monoclinic intermetallic AgAu5In (space group Cm, #8) by PBEsol → compression modulus 147 GPa
tetragonal intermetallic Ti4NiAu (space group P4/mmm, #123) by PBEsol → compression modulus 152 GPa
trigonal Pt3TeS3Se2 (space group P3m1, #156) by rVV10 → compression modulus 56 GPa
tetragonal intermetallic Mo4IrRh3 (space group I4/mmm, #139) by PET-OMAD-S (machine-learned potential) → compression modulus 269 GPa
monoclinic mercury lead iodide HgPb2I4 (space group C2/m, #12) by PBEsol → compression modulus 6 GPa
orthorhombic ruthenium oxide Ru2O3 (space group Immm, #71) by GFN1-xTB (tight binding) → compression modulus 118 GPa
monoclinic ScInCl4Br2 (space group C2, #5) by rVV10 → compression modulus 18 GPa
orthorhombic In5P4As (space group Imm2, #44) by PET-OMat-S+D3(BJ) (machine-learned potential) → compression modulus 62 GPa
orthorhombic cobalt hafnium zirconium germanide Co4HfZrGe4 (space group Cmmm, #65) by PET-OMat-S (machine-learned potential) → compression modulus 161 GPa
orthorhombic intermetallic ZrZn5 (space group Cmmm, #65) by HSE06 → compression modulus 90 GPa
Cd2Mg2S3Se (space group Amm2) by PBEsol → compression modulus 56 GPa
cubic calcium aluminum niobium oxide Ca2AlNbO6 (space group Fm-3m, #225) by AM05 → compression modulus 182 GPa
orthorhombic LiSi2Sb3 (space group Imm2, #44) by SevenNet-l3i5 (machine-learned potential) → compression modulus 39 GPa
tetragonal intermetallic LaPt2Cd2 (space group I4/mmm, #139) by PBEsol → compression modulus 107 GPa
monoclinic barium cadmium bismuth arsenide Ba4Cd2BiAs3 (space group Cm, #8) by MACE-MPA-0 (machine-learned potential) → compression modulus 29 GPa
tetragonal Ga4P2AsSb (space group P-42m, #111) by PET-OMAD-S (machine-learned potential) → compression modulus 66 GPa
tetragonal ZrSiS (space group P4/nmm, #129) by PBEsol → compression modulus 139 GPa [expt.: bulk modulus 141 GPa (tetragonal PbFCl-type, high-pressure synchrotron XRD)]
rhombohedral Al4Ga2SbAs5 (space group R3, #146) by MACE-MPA-0 (machine-learned potential) → compression modulus 69 GPa
hexagonal intermetallic W2Ru3Al3 (space group P-6m2, #187) by PBEsol → compression modulus 232 GPa
hexagonal Mo4InB2P (space group P-6m2, #187) by MACE-MPA-0 (machine-learned potential) → compression modulus 170 GPa
tetragonal BiGaO2S (space group P4mm, #99) by rVV10 → compression modulus 95 GPa
Bi2InSe4Cl (space group C2/m) by r2SCAN (remark: doubtful: it relaxed to a cell whose proportions differ from the given one's by over 8%) → compression modulus 27 GPa
trigonal Ti3WC2As2 (space group P3m1, #156) by PET-OMat-S (machine-learned potential) → compression modulus 182 GPa
tetragonal Ca4PSbO (space group I4mm, #107) by SevenNet-0 (machine-learned potential) → compression modulus 49 GPa